Calculated properties

InNbHf2 (space group P4/mmm); r²SCAN (remark: metallic, and in good metals electrons carry most of the heat); carrier thermal conductivity LσT at 300 K calculated with PBEsol 19 W/(m·K); B/G 2.34; longitudinal sound velocity 4.01 km s⁻¹; transverse acoustic velocity 2.09 km s⁻¹; Debye velocity 2.34 km s⁻¹; Debye temperature 253 K; amorphous limit of the lattice thermal conductivity 0.60 W/(m·K)
IrCaGe3 (space group I4mm); r²SCAN (remark: metallic, and in good metals electrons carry most of the heat); electronic heat conductivity λe at 300 K by the Wiedemann–Franz–Lorenz law 23 W/(m·K); B/G 2.59; longitudinal sound velocity 4.41 km s⁻¹; transverse acoustic velocity 2.23 km s⁻¹; Debye velocity 2.50 km s⁻¹; Debye temperature 276 K; amorphous limit of the lattice thermal conductivity 0.68 W/(m·K)
PdMgLaSi2 (space group I-4m2); r²SCAN (remark: metallic, and in good metals electrons carry most of the heat); electronic heat conductivity λe at 300 K by the Wiedemann–Franz–Lorenz law 44 W/(m·K); B/G 1.54; longitudinal sound velocity 5.73 km s⁻¹; transverse acoustic velocity 3.38 km s⁻¹; Debye velocity 3.75 km s⁻¹; Debye temperature 416 K; amorphous limit of the lattice thermal conductivity 0.96 W/(m·K)
Co2NbB4 (space group Immm); r²SCAN (remark: metallic, and in good metals electrons carry most of the heat); electronic heat conductivity λe at 300 K by the Wiedemann–Franz–Lorenz law 93 W/(m·K); B/G 1.45; longitudinal sound velocity 9.02 km s⁻¹; transverse acoustic velocity 5.40 km s⁻¹; Debye velocity 5.98 km s⁻¹; Debye temperature 876 K; amorphous limit of the lattice thermal conductivity 2.7 W/(m·K)
Y2PSe (space group R-3m); r²SCAN (remark: metallic, and in good metals electrons carry most of the heat); electronic heat conductivity λe at 300 K by the Wiedemann–Franz–Lorenz law 41 W/(m·K); B/G 1.50; longitudinal sound velocity 5.63 km s⁻¹; transverse acoustic velocity 3.34 km s⁻¹; Debye velocity 3.70 km s⁻¹; Debye temperature 385 K; amorphous limit of the lattice thermal conductivity 0.84 W/(m·K)
InCu4Mg (space group F-43m); r²SCAN (remark: metallic, and in good metals electrons carry most of the heat); electronic heat conductivity λe at 300 K by the Wiedemann–Franz–Lorenz law 82 W/(m·K); B/G 3.01; longitudinal sound velocity 4.63 km s⁻¹; transverse acoustic velocity 2.22 km s⁻¹; Debye velocity 2.50 km s⁻¹; Debye temperature 307 K; amorphous limit of the lattice thermal conductivity 0.86 W/(m·K)
Ni2ScP2 (space group P-3m1); r²SCAN (remark: metallic, and in good metals electrons carry most of the heat); electronic heat conductivity λe at 300 K by the Wiedemann–Franz–Lorenz law 24 W/(m·K); B/G 2.44; longitudinal sound velocity 6.43 km s⁻¹; transverse acoustic velocity 3.31 km s⁻¹; Debye velocity 3.70 km s⁻¹; Debye temperature 454 K; amorphous limit of the lattice thermal conductivity 1.2 W/(m·K)
Rh7Ti (space group Fm-3m); r²SCAN (remark: metallic, and in good metals electrons carry most of the heat); electronic heat conductivity λe at 300 K by the Wiedemann–Franz–Lorenz law 88 W/(m·K); B/G 1.75; longitudinal sound velocity 6.39 km s⁻¹; transverse acoustic velocity 3.64 km s⁻¹; Debye velocity 4.05 km s⁻¹; Debye temperature 502 K; amorphous limit of the lattice thermal conductivity 1.3 W/(m·K)
Cu4MgSc (space group F-43m); r²SCAN (remark: metallic, and in good metals electrons carry most of the heat); electronic heat conductivity λe at 300 K by the Wiedemann–Franz–Lorenz law 55 W/(m·K); B/G 2.03; longitudinal sound velocity 5.49 km s⁻¹; transverse acoustic velocity 2.99 km s⁻¹; Debye velocity 3.34 km s⁻¹; Debye temperature 410 K; amorphous limit of the lattice thermal conductivity 1.1 W/(m·K)
Al5CoHf (space group P4/mmm); r²SCAN (remark: metallic, and in good metals electrons carry most of the heat); electronic heat conductivity λe at 300 K by the Wiedemann–Franz–Lorenz law 72 W/(m·K); B/G 1.43; longitudinal sound velocity 6.53 km s⁻¹; transverse acoustic velocity 3.92 km s⁻¹; Debye velocity 4.34 km s⁻¹; Debye temperature 515 K; amorphous limit of the lattice thermal conductivity 1.3 W/(m·K)
Sc3NiRu2 (space group P4/mmm); r²SCAN (remark: metallic, and in good metals electrons carry most of the heat); electronic heat conductivity λe at 300 K by the Wiedemann–Franz–Lorenz law 110 W/(m·K); B/G 2.16; longitudinal sound velocity 5.73 km s⁻¹; transverse acoustic velocity 3.07 km s⁻¹; Debye velocity 3.43 km s⁻¹; Debye temperature 404 K; amorphous limit of the lattice thermal conductivity 1.0 W/(m·K)
Zr6ScN8 (space group Fm-3m); r²SCAN (remark: metallic, and in good metals electrons carry most of the heat); electronic heat conductivity λe at 300 K by the Wiedemann–Franz–Lorenz law 40 W/(m·K); B/G 1.41; longitudinal sound velocity 8.63 km s⁻¹; transverse acoustic velocity 5.21 km s⁻¹; Debye velocity 5.76 km s⁻¹; Debye temperature 739 K; amorphous limit of the lattice thermal conductivity 2.0 W/(m·K)
Zn2AgRu (space group P4/mmm); r²SCAN (remark: metallic, and in good metals electrons carry most of the heat); electronic heat conductivity λe at 300 K by the Wiedemann–Franz–Lorenz law 110 W/(m·K); B/G 2.28; longitudinal sound velocity 5.05 km s⁻¹; transverse acoustic velocity 2.66 km s⁻¹; Debye velocity 2.97 km s⁻¹; Debye temperature 365 K; amorphous limit of the lattice thermal conductivity 0.98 W/(m·K)
Ru2WMg (space group P4/mmm); r²SCAN (remark: metallic, and in good metals electrons carry most of the heat); electronic heat conductivity λe at 300 K by the Wiedemann–Franz–Lorenz law 48 W/(m·K); B/G 1.76; longitudinal sound velocity 5.40 km s⁻¹; transverse acoustic velocity 3.07 km s⁻¹; Debye velocity 3.42 km s⁻¹; Debye temperature 414 K; amorphous limit of the lattice thermal conductivity 1.1 W/(m·K)
Cr3Si-type NiV3; r²SCAN (remark: metallic, and in good metals electrons carry most of the heat); electronic heat conductivity λe at 300 K by the Wiedemann–Franz–Lorenz law 7.0 W/(m·K); B/G 1.93; longitudinal sound velocity 6.98 km s⁻¹; transverse acoustic velocity 3.86 km s⁻¹; Debye velocity 4.30 km s⁻¹; Debye temperature 552 K; amorphous limit of the lattice thermal conductivity 1.5 W/(m·K)
Zn12Y (space group I4/mmm); r²SCAN (remark: metallic, and in good metals electrons carry most of the heat); electronic heat conductivity λe at 300 K by the Wiedemann–Franz–Lorenz law 73 W/(m·K); B/G 1.57; longitudinal sound velocity 4.88 km s⁻¹; transverse acoustic velocity 2.86 km s⁻¹; Debye velocity 3.17 km s⁻¹; Debye temperature 382 K; amorphous limit of the lattice thermal conductivity 0.97 W/(m·K)
Zn2RhY3 (space group Cmmm); r²SCAN (remark: metallic, and in good metals electrons carry most of the heat); electronic heat conductivity λe at 300 K by the Wiedemann–Franz–Lorenz law 18 W/(m·K); B/G 2.17; longitudinal sound velocity 4.44 km s⁻¹; transverse acoustic velocity 2.37 km s⁻¹; Debye velocity 2.65 km s⁻¹; Debye temperature 283 K; amorphous limit of the lattice thermal conductivity 0.66 W/(m·K)
Y2Si3 (space group Imm2); r²SCAN (remark: metallic, and in good metals electrons carry most of the heat); electronic heat conductivity λe at 300 K by the Wiedemann–Franz–Lorenz law 15 W/(m·K); B/G 1.79; longitudinal sound velocity 5.96 km s⁻¹; transverse acoustic velocity 3.37 km s⁻¹; Debye velocity 3.75 km s⁻¹; Debye temperature 402 K; amorphous limit of the lattice thermal conductivity 0.91 W/(m·K)
ScRhCuSi2 (space group I-4m2); r²SCAN (remark: metallic, and in good metals electrons carry most of the heat); electronic heat conductivity λe at 300 K by the Wiedemann–Franz–Lorenz law 31 W/(m·K); B/G 2.60; longitudinal sound velocity 6.20 km s⁻¹; transverse acoustic velocity 3.13 km s⁻¹; Debye velocity 3.51 km s⁻¹; Debye temperature 424 K; amorphous limit of the lattice thermal conductivity 1.1 W/(m·K)
Ba4AsP (space group P4/mmm); r²SCAN+rVV10 (remark: metallic, and in good metals electrons carry most of the heat); r²SCAN Wiedemann-Franz electronic thermal conductivity κel at 300 K 12 W/(m·K); B/G 2.58; longitudinal sound velocity 3.13 km s⁻¹; transverse acoustic velocity 1.58 km s⁻¹; Debye velocity 1.77 km s⁻¹; Debye temperature 157 K; amorphous limit of the lattice thermal conductivity 0.31 W/(m·K)
CuPd5As (space group P4/mmm); r²SCAN (remark: metallic, and in good metals electrons carry most of the heat); electronic heat conductivity λe at 300 K by the Wiedemann–Franz–Lorenz law 85 W/(m·K); B/G 3.07; longitudinal sound velocity 4.76 km s⁻¹; transverse acoustic velocity 2.27 km s⁻¹; Debye velocity 2.55 km s⁻¹; Debye temperature 307 K; amorphous limit of the lattice thermal conductivity 0.84 W/(m·K)
ZnTi3C2 MAX phase; r²SCAN (remark: metallic, and in good metals electrons carry most of the heat); electronic heat conductivity λe at 300 K by the Wiedemann–Franz–Lorenz law 31 W/(m·K); B/G 1.53; longitudinal sound velocity 7.52 km s⁻¹; transverse acoustic velocity 4.45 km s⁻¹; Debye velocity 4.93 km s⁻¹; Debye temperature 631 K; amorphous limit of the lattice thermal conductivity 1.7 W/(m·K)
Cu3AlS4 (space group I-42m); r²SCAN (remark: metallic, and in good metals electrons carry most of the heat); electronic heat conductivity λe at 300 K by the Wiedemann–Franz–Lorenz law 19 W/(m·K); B/G 3.68; longitudinal sound velocity 5.49 km s⁻¹; transverse acoustic velocity 2.45 km s⁻¹; Debye velocity 2.77 km s⁻¹; Debye temperature 315 K; amorphous limit of the lattice thermal conductivity 0.85 W/(m·K)
SnP (space group I4mm); r²SCAN (remark: metallic, and in good metals electrons carry most of the heat); electronic heat conductivity λe at 300 K by the Wiedemann–Franz–Lorenz law 86 W/(m·K); B/G 1.57; longitudinal sound velocity 4.70 km s⁻¹; transverse acoustic velocity 2.76 km s⁻¹; Debye velocity 3.06 km s⁻¹; Debye temperature 323 K; amorphous limit of the lattice thermal conductivity 0.72 W/(m·K)
hcp scandium (space group P6_3/mmc); r²SCAN (remark: metallic, and in good metals electrons carry most of the heat); electronic heat conductivity λe at 300 K by the Wiedemann–Franz–Lorenz law 13 W/(m·K); B/G 1.54; longitudinal sound velocity 5.97 km s⁻¹; transverse acoustic velocity 3.52 km s⁻¹; Debye velocity 3.91 km s⁻¹; Debye temperature 398 K; amorphous limit of the lattice thermal conductivity 0.85 W/(m·K); vs measured: longitudinal speed of sound 5.57 km/s (polycrystal, transducer transit time), transverse speed of sound 3.07 km/s (polycrystal, transducer transit time), Debye temperature 360 K (calorimetric, low-temperature limit)
NiSbSe (space group P2_13); r²SCAN (remark: metallic, and in good metals electrons carry most of the heat); electronic heat conductivity λe at 300 K by the Wiedemann–Franz–Lorenz law 23 W/(m·K); B/G 1.80; longitudinal sound velocity 4.68 km s⁻¹; transverse acoustic velocity 2.64 km s⁻¹; Debye velocity 2.94 km s⁻¹; Debye temperature 328 K; amorphous limit of the lattice thermal conductivity 0.78 W/(m·K)
CoAg3Zn4 (space group P4/mmm); r²SCAN (remark: metallic, and in good metals electrons carry most of the heat); carrier thermal conductivity LσT at 300 K calculated with PBEsol 110 W/(m·K); B/G 2.90; longitudinal sound velocity 4.22 km s⁻¹; transverse acoustic velocity 2.05 km s⁻¹; Debye velocity 2.30 km s⁻¹; Debye temperature 280 K; amorphous limit of the lattice thermal conductivity 0.77 W/(m·K)
RuYPO (space group P4/nmm); r²SCAN (remark: metallic, and in good metals electrons carry most of the heat); electronic heat conductivity λe at 300 K by the Wiedemann–Franz–Lorenz law 15 W/(m·K); B/G 2.37; longitudinal sound velocity 5.54 km s⁻¹; transverse acoustic velocity 2.88 km s⁻¹; Debye velocity 3.22 km s⁻¹; Debye temperature 384 K; amorphous limit of the lattice thermal conductivity 1.0 W/(m·K)
Ni2YSi2 (space group I4/mmm); r²SCAN (remark: metallic, and in good metals electrons carry most of the heat); electronic heat conductivity λe at 300 K by the Wiedemann–Franz–Lorenz law 44 W/(m·K); B/G 1.87; longitudinal sound velocity 6.52 km s⁻¹; transverse acoustic velocity 3.65 km s⁻¹; Debye velocity 4.06 km s⁻¹; Debye temperature 492 K; amorphous limit of the lattice thermal conductivity 1.3 W/(m·K)
Sc3N2 (space group P-3m1); r²SCAN (remark: metallic, and in good metals electrons carry most of the heat); electronic heat conductivity λe at 300 K by the Wiedemann–Franz–Lorenz law 35 W/(m·K); B/G 1.65; longitudinal sound velocity 7.84 km s⁻¹; transverse acoustic velocity 4.54 km s⁻¹; Debye velocity 5.04 km s⁻¹; Debye temperature 620 K; amorphous limit of the lattice thermal conductivity 1.6 W/(m·K)
SnNiNb (space group F-43m); r²SCAN (remark: metallic, and in good metals electrons carry most of the heat); electronic heat conductivity λe at 300 K by the Wiedemann–Franz–Lorenz law 9.6 W/(m·K); B/G 2.22; longitudinal sound velocity 5.44 km s⁻¹; transverse acoustic velocity 2.89 km s⁻¹; Debye velocity 3.23 km s⁻¹; Debye temperature 368 K; amorphous limit of the lattice thermal conductivity 0.92 W/(m·K)
Y2SbTe (space group R-3m); r²SCAN+rVV10 (remark: metallic, and in good metals electrons carry most of the heat); r²SCAN Wiedemann-Franz electronic thermal conductivity κel at 300 K 33 W/(m·K); B/G 1.70; longitudinal sound velocity 4.40 km s⁻¹; transverse acoustic velocity 2.53 km s⁻¹; Debye velocity 2.81 km s⁻¹; Debye temperature 271 K; amorphous limit of the lattice thermal conductivity 0.55 W/(m·K)